First-principles data

PBEsol gives BaMg2Au3 intermetallic [#123] an average volume per atom of 21.0 A^3/atom.
HSE06 predicts that Ta2Ir5RuC4 (tantalum iridium ruthenium carbide) [#139] has an average volume per atom of 11.6 A^3/atom.
rVV10 gives Zr5SSe9 [P3m1] (at 4.5 GPa) an average volume per atom of 23.4 A^3/atom.
SevenNet-l3i5+D3(BJ) (machine-learned potential) gives SbS2 [#12] (+3% equibiaxial strain in (001)) an average volume per atom of 23.1 A^3/atom.
PBEsol gives Al2B3As3Sb2 [Imm2] an average volume per atom of 18.9 A^3/atom.
HSE06 predicts that Ta3Tl2S6 (tantalum thallium sulfide) [#155] has an average volume per atom of 21.6 A^3/atom.
PBEsol predicts that Zr6MoWN12 [Cm] (+1.5% uniaxial strain along [010]) has an average volume per atom of 12.3 A^3/atom.
PET-OMat-S (machine-learned potential) gives TaNbB4 [Cmmm] an average volume per atom of 9.3 A^3/atom.
r2SCAN gives PbCdS2 (lead cadmium sulfide) [#156] (under 2 GPa) an average volume per atom of 28.7 A^3/atom.
r²SCAN+D3(BJ) predicts that InGa4AlN6 [P3] has an average volume per atom of 11.9 A^3/atom.
r2SCAN gives BaSrTi2O6 [P4mm] (+1.6% biaxial strain in the (001) plane) an average volume per atom of 12.6 A^3/atom.
PBEsol gives CsHBr2 [#140] an average volume per atom of 33.5 A^3/atom.
SevenNet-0 (machine-learned potential) gives Ba3Nb2HfO9 [P-3m1] an average volume per atom of 14.5 A^3/atom.
r2SCAN predicts that NaLi2Rh3S6 (sodium lithium rhodium sulfide) [#148] (uniaxially strained by +0.8% along [0001]) has an average volume per atom of 16.6 A^3/atom.
r2SCAN predicts that B5N2P2Sb [R3m] has an average volume per atom of 10.5 A^3/atom.
MS-B86bl predicts that Ti4CrMoNi2 intermetallic [#123] (remark: doubtful: the cells may be in different spin or electronic states, so their differences needn't come from the stated change) has an average volume per atom of 14.1 A^3/atom.
PBEsol predicts that Magnéli phase violet tungsten oxide (-0.75% equibiaxial strain in (001)) has an average volume per atom of 13.0 A^3/atom. In experiments on unstrained W18O49 (P2/m), the volume is 13.13 Å³/atom (diffraction).
r2SCAN predicts that Mg3TeSe2 [#71] has an average volume per atom of 22.4 A^3/atom.
rVV10 gives C14H16Cl2N2O6 [#2] an average volume per atom of 9.5 A^3/atom. In the lab, it shows a volume of 9.91 Å³/atom (180 K, diffraction).
MACE-MPA-0 (machine-learned potential) predicts that CrPt6Ga intermetallic [#123] has an average volume per atom of 15.2 A^3/atom.
PET-OMat-S (machine-learned potential) predicts that Ca2IrZnC (calcium iridium zinc carbide) [#123] has an average volume per atom of 20.2 A^3/atom.
r2SCAN gives NbCr3Al2C2 (niobium chromium aluminum carbide) [#156] an average volume per atom of 11.8 A^3/atom.
r2SCAN gives InSb [Cmcm] (at 2 GPa) an average volume per atom of 27.1 A^3/atom. In the lab, InSb (F-43m) at ambient pressure shows a volume of 33.98 Å³/atom (diffraction).
rev-vdW-DF2 predicts that In3B3N4P2 [#38] (under 15 GPa) has an average volume per atom of 12.4 A^3/atom.
GFN1-xTB (tight binding) gives Al4NPAs2 [#156] an average volume per atom of 19.3 A^3/atom.
PET-OMat-S (machine-learned potential) gives ZnCu2SiSSe3 [#8] an average volume per atom of 20.9 A^3/atom.
HSE06+D3 gives C6H4BrNO [#4] (under 4 GPa) an average volume per atom of 10.0 A^3/atom. In experiments on C6H4BrNO (P21) at ambient pressure, the volume is 11.84 Å³/atom (100 K, diffraction).
PBEsol gives CuPt2AgAl4 [Pmmm] an average volume per atom of 14.4 A^3/atom.
HSE06 gives TiHfGe2O8 [#44] an average volume per atom of 10.3 A^3/atom.
PET-MAD-S 1.6 (machine-learned potential) gives Pb4GeTe5 [#79] an average volume per atom of 33.8 A^3/atom.
r2SCAN predicts that Sn3HfS7Se [#160] (-1.6% equibiaxial strain in (0001)) has an average volume per atom of 23.4 A^3/atom.
LDA predicts that NaBaP [F-43m] has an average volume per atom of 30.6 A^3/atom. Experimentally, NaBaP (P-62m) has a volume of 28.37 Å³/atom (diffraction).